PET-MAD-S 1.6 (machine-learned potential) predicts that pyrochlore lanthanum zirconate (+1.5% uniaxial strain parallel to [001]) has an average volume per atom of 14.4 Å^3/atom. Experiment gives unstrained La2Zr2O7 (Fd-3m) a volume of 14.26 Å³/atom (diffraction). PBE predicts that ordered Si0.5Ge0.5 (space group Imm2) has an average volume per atom of 22.1 Å^3/atom. rigid-ion Morse (force field) gives BaFe2TiO6 (space group R3) (+1% uniaxial strain parallel to [0001]) an average volume per atom of 11.9 Å^3/atom. PET-OMAD-S+D3(BJ) (machine-learned potential) gives ordered Ga0.75Al0.25N (space group Pm) an average volume per atom of 11.0 Å^3/atom. RPBE predicts that ordered InP0.5As0.5 (space group P-4m2) has an average volume per atom of 29.3 Å^3/atom. PBE gives cubic CsO4Cl (ε_biax = +2.4% in the (111) plane) an average volume per atom of 22.5 Å^3/atom. When unstrained CsO4Cl (F-43m) is measured, the volume is 21.01 Å³/atom (diffraction). CHGNet 0.3.0 (machine-learned potential) predicts that BaSc2HfO6 (space group P4/mmm) has an average volume per atom of 13.0 Å^3/atom. PBE predicts that TiTaO4 (space group Cmmm) (-3% uniaxial strain parallel to [010]) has an average volume per atom of 11.3 Å^3/atom. GFN1-xTB (tight binding) predicts that ordered GaP0.75As0.25 (space group Cm) has an average volume per atom of 22.8 Å^3/atom. GFN1-xTB (tight binding) gives ordered W0.75Mo0.25S2 (space group P-6m2) an average volume per atom of 17.1 Å^3/atom. PBE+U gives Ag4FeSbO6 (space group C2/c) an average volume per atom of 14.8 Å^3/atom. PBE predicts that MnSe (space group I-4m2) has an average volume per atom of 24.4 Å^3/atom. When MnSe (P63mc) is measured, the volume is 24.70 Å³/atom (diffraction).